Calculated properties

We ran r2SCAN on Co$_{2}$PdNi [I$\bar{4}$m2, tetragonal] and found that its volume is 11.9 Å3/atom.
We ran HSE06 on Mo2P3 [C2/m] and found that its volume is 15.1 Å3/atom.
We ran PBEsol on beta-barium hexafluorozirconate and found that its volume is 14.8 Å3/atom. Measurements on BaZrF6 (Cmme) find a volume of 15.02 Å³/atom (293 K, diffraction).
We ran r2SCAN on Pt$_{2}$AuAg$_{8}$ [C2/m, monoclinic] and found that its volume is 16.8 Å3/atom.
We ran LDA on InSeF [C2/m, monoclinic] and found that its volume is 20.5 Å3/atom.
We ran PBEsol on Sr2P2O7 [C2/m] and found that its volume is 14.6 Å3/atom. Measurements on Sr2P2O7 (Pna21) find a volume of 14.42 Å³/atom (diffraction).
When Cu$_{3}$NiO$_{4}$ [Fmmm, orthorhombic] is calculated with MACE-MPA-0 (machine-learned potential), the volume is 11.0 Å3/atom.
When Se$_{3}$S [P1, triclinic] is calculated with r2SCAN+D3(BJ), the volume is 27.8 Å3/atom.
When BaLa$_{3}$TeS$_{3}$ [Imma, orthorhombic] is calculated with PBEsol, the volume is 28.2 Å3/atom.
When Mo$_{4}$IrPt$_{2}$Ni [Amm2, orthorhombic] is calculated with PET-OMat-S (machine-learned potential), the volume is 14.8 Å3/atom.
When body-centered cubic silver is calculated with PBEsol, the volume is 16.8 Å3/atom. When Ag (Fm-3m) is measured, the volume is 16.87 Å³/atom (diffraction).
We ran rev-vdW-DF2 on bismuthinite (bismuth sulfide) [Pnma, orthorhombic] and found that its volume is 25.0 Å3/atom. In the lab, Bi2S3 (Pnma) shows a volume of 25.36 Å³/atom (diffraction).
When BaIn$_{2}$Po$_{4}$ [I422, tetragonal] is calculated with PET-MAD-S 1.6 (machine-learned potential), the volume is 40.4 Å3/atom.
When HfZr2S2Te4 [Cm] is calculated with rVV10, the volume is 29.0 Å3/atom.
When CaLa2Cu3 [P4/mmm] is calculated with PET-OMat-S (machine-learned potential), the volume is 23.8 Å3/atom.
We ran r2SCAN on CaAg3Ga3 [P21/m] and found that its volume is 19.0 Å3/atom.
We ran r2SCAN on Mn$_{4}$Ga$_{4}$AlIn$_{3}$ [Imm2, orthorhombic] (remark: not the ground state; doubtful) and found that its volume is 18.8 Å3/atom.
We ran PET-OMAD-S (machine-learned potential) on YZn$_{4}$Ga$_{2}$ [Cmmm, orthorhombic] and found that its volume is 16.5 Å3/atom.
We ran PBEsol on RbLi2AcBi2 [P-3m1] and found that its volume is 32.6 Å3/atom.
We ran r2SCAN on FeCo2Ni4 [R3m] and found that its volume is 10.7 Å3/atom.
We ran r2SCAN on AlGaSSe$_{2}$ [Cc, monoclinic] and found that its volume is 24.3 Å3/atom.
We ran PBEsol on Ag$_{3}$Hg$_{2}$In$_{3}$Te$_{2}$Se$_{6}$ [P1, triclinic] and found that its volume is 29.0 Å3/atom.
When Rh$_{4}$Ni$_{3}$Sn [I4/mmm, tetragonal] is calculated with MACE-MPA-0 (machine-learned potential), the volume is 13.7 Å3/atom.
We ran PET-MAD-S 1.6 (machine-learned potential) on Cs$_{5}$F$_{4}$Cl [C2/m, monoclinic] and found that its volume is 29.9 Å3/atom.
When SrPd$_{2}$SnP [Fmm2, orthorhombic] is calculated with r2SCAN, the volume is 20.6 Å3/atom.
We ran PBEsol on Au$_{3}$Ge [P6$_{3}$/mmc, hexagonal] and found that its volume is 17.3 Å3/atom.
We ran PBEsol on Sc$_{2}$Mn$_{3}$Zn$_{3}$Cd [Cm, monoclinic] and found that its volume is 14.7 Å3/atom.
When YRhBi$_{2}$ [P4/nmm, tetragonal] is calculated with PBEsol, the volume is 23.8 Å3/atom.
We ran PBEsol on Nb$_{5}$Se$_{4}$ [I4/m, tetragonal] and found that its volume is 18.4 Å3/atom.
We ran rVV10 on In$_{2}$Po$_{5}$ [C2/m, monoclinic] and found that its volume is 38.3 Å3/atom.
We ran r2SCAN on BaSrYTaO$_{6}$ [I$\bar{4}$, tetragonal] and found that its volume is 14.6 Å3/atom.
When LaRhSiN [P4/nmm, tetragonal] is calculated with SevenNet-l3i5 (machine-learned potential), the volume is 16.9 Å3/atom.